{"compound": "tungsten trioxide", "space_group": "Pm-3m, cubic", "system": "+1.5% (001) biaxial strain, out-of-plane dimension fixed", "method": "PET-OMat-S (machine-learned potential)", "remark": "without LO-TO splitting", "ω_max(Γ) [cm-1]": 618}
{"compound": "gallium(II) sulfide", "system": "nanosheet", "method": "r2SCAN", "remark": "without LO-TO splitting", "ω_max(Γ) [cm-1]": 365}
{"compound": "Ga2NSb", "space_group": "P3m1, trigonal", "method": "MACE-MPA-0 (machine-learned potential)", "atomic volume [Å3/atom]": 19.0}
{"compound": "Co3Cu3NiZn", "space_group": "P-6m2, hexagonal", "system": "at 8 GPa", "method": "PBEsol", "electronic DOS in a window of about ±0.2 eV centered on the Fermi energy [states/eV per atom]": 0.800, "near-EF spin polarization [%]": -51.78, "maximum local spin moment [μ_B]": 1.492}
{"compound": "MnCoS2", "space_group": "R-3m", "system": "+2% uniaxial strain along [0001]", "method": "LDA", "computed Eg [eV]": 0.00}
{"compound": "rutile tungsten dioxide", "method": "r2SCAN", "calculated density [g/cm³]": 10.78, "mean nearest-neighbor separation [Å]": 1.971, "lattice constant a [Å]": 4.983, "lattice parameter c [Å]": 2.678, "avg. NN distance at the W site (6 neighbors) [Å]": 2.024, "lab value": "WO2 (monoclinic, P21/c): density = 10.8 g/cm³ (298 K)"}
{"compound": "MnMoN2", "space_group": "P-6m2, hexagonal", "system": "at 12 GPa", "method": "PBEsol", "electronic DOS in a window of about ±0.4 eV centered on the Fermi energy [states/eV per atom]": 0.485, "maximum local spin moment [μ_B]": 1.902}
{"compound": "CN2Nb2Zr", "space_group": "P3m1, trigonal", "method": "r²SCAN+rVV10", "electronic DOS in a window of about ±0.2 eV centered on the Fermi energy [states/eV per atom]": 0.427}
{"compound": "CdS7V2Zn", "space_group": "C2, monoclinic", "method": "PBEsol", "enthalpy of formation [eV/atom]": -0.49}
{"compound": "SiSn", "space_group": "I-4m2", "system": "at 6 GPa", "method": "rSCAN", "electronic DOS in a window of about ±0.2 eV centered on the Fermi energy [states/eV per atom]": 0.359, "Fermi-surface average of vF [10⁵ m/s]": 13.19}
{"compound": "AgMgHBr2", "space_group": "Pmmm", "method": "PBEsol", "remark": "without LO-TO splitting", "ω_max(Γ) [cm-1]": 1696}
{"compound": "bcc gold", "method": "EAM (force field)", "bulk modulus B [GPa]": 168, "lab value": "Au (Fm-3m): bulk modulus = 166 GPa (approximate)"}
{"compound": "Hf2O6SnSr", "space_group": "P4/mmm, tetragonal", "method": "PBEsol", "bulk modulus B [GPa]": 179}
{"compound": "CdO2Zn", "space_group": "P-4m2, tetragonal", "system": "lattice parameters set to MgZnO2 values", "method": "PBE", "mean nearest-neighbor separation [Å]": 1.952, "avg. NN distance at the Cd site (4 neighbors) [Å]": 2.105}
{"compound": "Ru2Cu3Al5", "space_group": "P4/mmm", "method": "SevenNet-l3i5 (machine-learned potential)", "enthalpy of formation [eV/atom]": -0.47}
{"compound": "ClNi3PSb2", "space_group": "C2, monoclinic", "system": "-2% axial strain in the [001] direction", "method": "PBEsol", "electronic DOS in a window of about ±0.4 eV centered on the Fermi energy [states/eV per atom]": 0.521, "E(ε) − E(0) [meV per atom]": 1.486, "uniaxial stress σ (positive in tension) [GPa]": -1.442}
{"compound": "LiNaS6Ta2", "space_group": "R3, rhombohedral", "method": "PBE", "remark": "doubtful: the cell is unstable against strain in DFT", "elastic stiffness constant C11 [GPa]": 85.70, "elastic stiffness constant C12 [GPa]": 42.30, "elastic stiffness constant C13 [GPa]": 32.16, "elastic stiffness constant C33 [GPa]": 77.22, "elastic stiffness constant C44 [GPa]": -0.41}
{"compound": "Ga2Al4PAs5", "space_group": "P3m1", "system": "+1.2% shear strain between [0001] and [1-100]", "method": "PBEsol+D3(BJ)", "E(ε) − E(0) [meV per atom]": 0.317, "shearing stress [GPa]": 0.385}
{"compound": "CuIrNi", "space_group": "P3m1, trigonal", "method": "PBEsol", "electronic DOS in a window of about ±0.2 eV centered on the Fermi energy [states/eV per atom]": 1.236, "Fermi-surface average of vF [10⁵ m/s]": 2.692, "near-EF spin polarization [%]": -14.52, "maximum local spin moment [μ_B]": 0.447}
{"compound": "AuAg2CuIn12", "space_group": "Pmm2", "method": "r2SCAN", "maximum distance from Au to its first-shell neighbors [Å]": 2.989}
{"compound": "CHfN5W5", "space_group": "P3m1, trigonal", "method": "LDA", "electronic DOS in a window of about ±0.4 eV centered on the Fermi energy [states/eV per atom]": 0.373}
{"compound": "PtS8SnZr2", "space_group": "C2/c, monoclinic", "method": "PBEsol", "effective mass of electrons [m_0]": 0.74}
{"compound": "WMo3S6Se2", "space_group": "Cm", "system": "+3% biaxial strain in the (100) plane", "method": "PBE+D3(BJ)", "computed minimum vertical band gap [eV]": 1.073}
{"compound": "Li2O6OsTa", "space_group": "R3, rhombohedral", "method": "PBE", "total magnetic moment per atom [μB/atom]": 0.21}
{"compound": "NiAs-type manganese selenide", "space_group": "P63/mmc, hexagonal", "system": "under biaxial strain of +1% in the (0001) plane", "method": "PBE0", "computed minimum vertical band gap [eV]": 3.134, "maximum local spin moment [μ_B]": 4.417, "lab value": "MnSe (F-43m): band gap = 3.4 eV (film)"}
{"compound": "CHfNZr", "space_group": "P4/mmm, tetragonal", "method": "PET-OMAD-S (machine-learned potential)", "enthalpy of formation [eV/atom]": -1.54}
{"compound": "BiLiNiRh", "space_group": "F-43m, cubic", "method": "PBE", "electronic DOS in a window of about ±0.2 eV centered on the Fermi energy [states/eV per atom]": 0.869, "Fermi-surface average of vF [10⁵ m/s]": 3.490}
{"compound": "Mo3S8Ti", "space_group": "P-6m2, hexagonal", "system": "under biaxial strain of -2% in the (0001) plane", "method": "rev-vdW-DF2", "remark": "doubtful: the average over energy may be far from the value at the Fermi level itself, and can even change the other way", "electronic DOS in a window of about ±0.4 eV centered on the Fermi energy [states/eV per atom]": 0.139}
{"compound": "Al3GaSe4", "space_group": "I-42m, tetragonal", "method": "MACE-MPA-0 (machine-learned potential)", "enthalpy of formation [eV/atom]": -0.36}
{"compound": "LiPC2O6", "space_group": "R32", "method": "PBE", "calculated density [g/cm³]": 2.557, "mean nearest-neighbor separation [Å]": 1.474, "lattice constant a [Å]": 4.648, "lattice parameter c [Å]": 16.44, "avg. NN distance at the P site (6 neighbors) [Å]": 2.100}
{"compound": "O5SnW", "space_group": "Pmm2, orthorhombic", "method": "PBE", "enthalpy of formation [eV/atom]": -1.71}
{"compound": "VMo2N3", "space_group": "P-3m1", "method": "PBEsol", "atomic volume [Å3/atom]": 9.3}